DFT results

MS2 run on AuAg (R-3m) finished: electronic DOS in a window of about ±0.4 eV centered on the Fermi energy = 0.271 states/eV per atom
r²SCAN-L run on Rh2PtAl4 (R-3m) finished: electronic DOS in a window of about ±0.4 eV centered on the Fermi energy = 0.278 states/eV per atom
GGA-PBEsol run on Sc2Rh4Ni2BC (P4/mmm), 2 + 2 superlattice finished: electronic DOS in a window of about ±0.4 eV centered on the Fermi energy = 0.439 states/eV per atom
HSE run on BaPt2Cu2Au (Cccm) finished: electronic DOS in a window of about ±0.4 eV centered on the Fermi energy = 0.249 states/eV per atom
LAK run on LuSe2 (P4/nmm) finished: electronic DOS in a window of about ±0.4 eV centered on the Fermi energy = 0.129 states/eV per atom
v2-sregTM run on Ti4GeC2P (P-6m2) finished: electronic DOS in a window of about ±0.4 eV centered on the Fermi energy = 0.402 states/eV per atom
rev-vdW-DF2 run on TaPtSe4 (P-3m1), superlattice period 1 + 1 finished: electronic DOS in a window of about ±0.4 eV centered on the Fermi energy = 0.348 states/eV per atom, polycrystalline shear modulus in the Voigt-Reuss-Hill approximation = 24.69 GPa, Hill-averaged Young's modulus = 61.56 GPa, elastic stiffness c11 = 129.1 GPa, elastic stiffness c12 = 37.92 GPa, elastic stiffness c13 = 19.80 GPa
r²SCAN run on Sc4CoZnAlGa (R3m), 1 + 1 superlattice finished: electronic DOS in a window of about ±0.4 eV centered on the Fermi energy = 0.442 states/eV per atom, spin polarization ratio near the Fermi energy = 7.40 %, largest on-site spin moment = 1.581 Bohr magnetons
AM05 run on Cr4In (I4/m) (remark: not the ground state; doubtful) finished: electronic DOS in a window of about ±0.4 eV centered on the Fermi energy = 0.852 states/eV per atom
GGA-PBEsol run on Am2O2BrCl (P21/m), superlattice period 2 + 2 (remark: doubtful) finished: electronic DOS in a window of about ±0.4 eV centered on the Fermi energy = 1.431 states/eV per atom, spin polarization ratio near the Fermi energy = 100 %
SOGGA run on Sr3Ca3Sn2O (P3m1), superlattice period 1 + 1 (remark: doubtful: the average over energy may be far from the value at the Fermi level itself, and can even change the other way) finished: electronic DOS in a window of about ±0.4 eV centered on the Fermi energy = 0.332 states/eV per atom
r²SCAN run on AlB2-type TaB2 (P6/mmm) finished: electronic DOS in a window of about ±0.4 eV centered on the Fermi energy = 0.321 states/eV per atom, polycrystalline shear modulus in the Voigt-Reuss-Hill approximation = 211.4 GPa, Hill-averaged Young's modulus = 518.8 GPa, elastic stiffness c11 = 626.5 GPa, elastic stiffness c12 = 150.5 GPa, elastic stiffness c13 = 208.2 GPa; vs measured: shear modulus 228 GPa (powder), Young's modulus 478 GPa (ceramic, 298 K, extrapolated to zero porosity)
r²SCAN+rVV10 run on NbS2 (R3m) finished: electronic DOS in a window of about ±0.4 eV centered on the Fermi energy = 0.575 states/eV per atom
HSE run on HfZrAl (C2/m), superlattice period 2 + 2 finished: electronic DOS in a window of about ±0.4 eV centered on the Fermi energy = 0.603 states/eV per atom
HSE run on Ti2Ta2NbWCo2 (P-4m2), 1 + 1 superlattice finished: electronic DOS in a window of about ±0.4 eV centered on the Fermi energy = 0.460 states/eV per atom
GGA-PBEsol run on Y3PTe2 (P-3m1) finished: electronic DOS in a window of about ±0.4 eV centered on the Fermi energy = 0.463 states/eV per atom
WC run on AgCu2I2Br2 (P-42m), superlattice period 2 + 2 finished: electronic DOS in a window of about ±0.4 eV centered on the Fermi energy = 0.829 states/eV per atom
DFT-LDA run on α-Ti (P63/mmc) finished: electronic DOS in a window of about ±0.4 eV centered on the Fermi energy = 1.273 states/eV per atom
GGA-PBEsol run on Ca2Rh2SiGeN2 (P4mm), superlattice period 1 + 1 finished: electronic DOS in a window of about ±0.4 eV centered on the Fermi energy = 0.212 states/eV per atom
WC run on LaNi (P63/mmc) finished: electronic DOS in a window of about ±0.4 eV centered on the Fermi energy = 0.963 states/eV per atom
TPSS run on CuF2 (P42/mnm) finished: electronic DOS in a window of about ±0.4 eV centered on the Fermi energy = 0.399 states/eV per atom, spin polarization ratio near the Fermi energy = -94.00 %, largest on-site spin moment = 0.755 Bohr magnetons; vs measured: CuF2 (monoclinic distorted rutile, P21/c): ordered moment 0.75 μB (for Cu, neutron powder diffraction)
optB88-vdW run on V3Ru (Cmcm) finished: electronic DOS in a window of about ±0.4 eV centered on the Fermi energy = 0.724 states/eV per atom
GGA-PBEsol run on Sr2Ag2Pd2ZnGe3 (P-4m2), 1 + 1 superlattice finished: electronic DOS in a window of about ±0.4 eV centered on the Fermi energy = 0.438 states/eV per atom
WC run on Pt6AgAu (P4/mmm), superlattice period 1 + 1 finished: electronic DOS in a window of about ±0.4 eV centered on the Fermi energy = 0.996 states/eV per atom